ordered Mg$_{0.2}$Cd$_{0.8}$Se$_{0.2}$Te$_{0.8}$ (R3m) was studied in PET-OMAD-S+D3(BJ) (machine-learned potential), where its elastic constant C44 equals 9.56 GPa, its Poisson's ratio (Hill average) equals 0.381, its longitudinal speed of sound in a polycrystal equals 3.292 km/s, its transverse speed of sound in a polycrystal equals 1.444 km/s and its elastic Debye temperature equals 153.6 K.

Ga2NP (R3m) (+2% uniaxial strain along [1-100], other dimensions held) was studied in PBEsol (remark: doubtful), where its electron-phonon coupling constant λ equals 0.149 and its electrons' mean free path at 300 K equals 25.26 nm.

Rb$_{2}$Ag$_{2}$ThO$_{4}$ (C2/m) was studied in r²SCAN+D4, where its electron effective mass equals 0.61 electron masses.

NaCuS (P6$_{3}$/mmc) was studied in r2SCAN, where its hole mass (harmonic mean over directions) equals 0.293 m_e.

Within r2SCAN, Zn3LaAl8 (P3m1) (on the lattice of Mg3LaAl8) is found to have a calculated band gap of 0.00 eV.

Within PET-MAD-S 1.6+D3(BJ) (machine-learned potential), KPbSb (P6$_{3}$mc) is found to have a shear modulus (Hill average) of 13.51 GPa, a Young's modulus (Hill average) of 33.69 GPa, an elastic constant C11 of 40.75 GPa, an elastic constant C12 of 14.96 GPa, an elastic constant C13 of 15.16 GPa and an elastic constant C33 of 29.86 GPa.

Within r2SCAN, Mg2YPd3 (P4/mmm) is found to have a lattice constant a of 3.327 Å, a lattice constant c of 9.604 Å, a density of 7.134 g/cm³ and a mean distance to the nearest neighbour of 2.818 Å.

Within PBEsol, TiGe (Immm) is found to have a lowest optical phonon at the zone centre (negative if imaginary) of -33.34 cm⁻¹.

Within LDA, CsRbTe (F$\bar{4}$3m) is found to have a formation energy of -1.04 eV per atom.

ordered Mg$_{0.25}$Zn$_{0.75}$O (P$\bar{4}$3m) (uniaxially strained by -3% along [001]) was studied in MN15, where its calculated band gap equals 4.74 eV. Experimentally, Mg0.25Zn0.75O (alloy, P63mc) has a band gap of 3.83 eV (film, optical absorption).

ZrZnGa$_{2}$ (P4/mmm) (external pressure of 1.5 GPa) was studied in HSE12s+SOC, where its volume equals 16.5 Å³ per atom.

YIrH$_{6}$ (R$\bar{3}$m) was studied in PBEsol, where its volume equals 8.0 Å³ per atom.

Within r²SCAN+D3(BJ), ZnAt$_{2}$ (C2/c) is found to have a volume of 40.9 Å³ per atom.

Within PET-OMAD-S+D3(BJ) (machine-learned potential), KTlAgTaSe$_{4}$ (I222) is found to have a volume of 24.3 Å³ per atom.

Within HSE06, Zr$_{4}$CN (Cmmm) (remark: without LO-TO splitting) is found to have a highest zone-center phonon of 613 cm⁻¹.

Within LDA, CaMg$_{3}$O$_{2}$S$_{2}$ (C2) is found to have an electron effective mass of 0.28 electron masses.